The neutral La_{Au} defect in LiLa2AuO2Te2 (P-4m2) (calculated in a cell of 32 atoms) was studied in DD-r²SCANH (remark: doubtful), where its calculated maximum bandgap in the neighbourhood of the Fermi energy equals 1.040 eV.
A neutral H vacancy (1-fold site) in Sr2PtH4 (I4/mmm) (35-atom cell) was studied in hybrid DFT (HSE06), where its calculated maximum bandgap in the neighbourhood of the Fermi energy equals 1.075 eV, its calculated HOMO-LUMO gap equals 1.075 eV, its total magnetization of the cell equals 1 Bohr magnetons and its maximum atom-resolved spin moment equals 0.300 Bohr magnetons.
Be substituting for Zn (site 1 of 2) in β-ZnP2 (P21/c) (1 in 8) was studied in r²SCAN+SOC, where its calculated maximum bandgap in the neighbourhood of the Fermi energy equals 0.999 eV and its calculated HOMO-LUMO gap equals 0.999 eV. Experiment gives undoped ZnP2 (P21/c) a band gap of 1.6 eV (a direct gap, at an unstated temperature, from exciton absorption spectra).
A neutral N vacancy (site 6 of 8) in In3Ga5N8 (Pm) (32-atom cell) was studied in vdW-DF2, where its calculated maximum bandgap in the neighbourhood of the Fermi energy equals 1.153 eV and its calculated HOMO-LUMO gap equals 0.000 eV.